Al5 Fe1 Hf1 (#123) (under biaxial strain of -2.4% in the (110) plane) was studied in r²SCAN (remark: doubtful: the average over energy may be far from the value at the Fermi level itself, and can even change the other way), where its D(E) averaged from about 0.2 eV below to about 0.2 eV above EF equals 0.352 states/eV per atom.
Within BEEF-vdW, Ca1 Ga7 Mg1 Sr1 (#115) is found to have a theoretical bandgap of 0.0 eV.
Ca2Al2O5 (Ima2) (at 8 GPa) was studied in PBEsol0, where its theoretical bandgap equals 6.2 eV.
Nb2CoAl4 (Cm) was studied in PBEsol, where its enthalpy of formation equals -0.2 eV atom⁻¹.
LaC2 (Fm-3m) was studied in MACE-MPA-0 (machine-learned potential), where its atomic volume equals 18 A^3/atom. Measurements on LaC2 (I4/mmm) find a volume of 16.95 Å³/atom (diffraction).
Ag1 Al1 Co1 Ti1 (#119) was studied in r²SCAN-L, where its atomic volume equals 14 A^3/atom.
Ca2 Cu2 La1 Se6 Y1 (#6) was studied in SevenNet-l3i5 (machine-learned potential), where its lowest zone-center optical phonon frequency (negative if imaginary) equals 43.14 cm-1.
Cl3 F3 Ge1 Si1 (#12) (under 1 GPa) was studied in LDA, where its hole effective mass (harmonic mean over directions) equals 1.566 m_e.
Within PBE0, Hg1 K2 Si1 Te4 (#121) (+1.5% [001] uniaxial strain) is found to have a theoretical minimum direct energy gap of 2.364 eV, an energy relative to the unstrained structure of 1.010 meV per atom and a stress along the uniaxial loading direction (positive for tension) of 0.766 GPa.
Within HSE06, Co2 Ge3 Hf3 W1 (#38) is found to have an enthalpy of formation of -0.5 eV atom⁻¹.
Bi1 Cl6 K1 Mg1 (#149) (under 3 GPa) was studied in HSE06+BSE, where its median of the energy distribution of optical transitions equals 7.924 eV.
Within PBEsol, Cr1 Cs1 S7 Sb2 (#5) (spiral order, spins rotating in 120° steps) is found to have a ⟨dNN⟩ of 2.467 Å.
Cr1 Rh2 Zr1 (#47) was studied in HLE17, where its net spin moment equals 0.0 μB per atom.
Within HSE06, Lu2 O7 Ta1 Y1 (#63) is found to have a theoretical minimum direct energy gap of 4.939 eV.
Co1 Ru2 W1 (#25) was studied in SevenNet-l3i5 (machine-learned potential) (remark: without LO-TO splitting), where its top zone-centre optical mode equals 233 cm-1.
Within optB88-vdW, Hf1 S4 Sn1 (#10) (fixed SnPtS4 cell) is found to have a D(E) averaged from about 0.2 eV below to about 0.2 eV above EF of 0.128 states/eV per atom.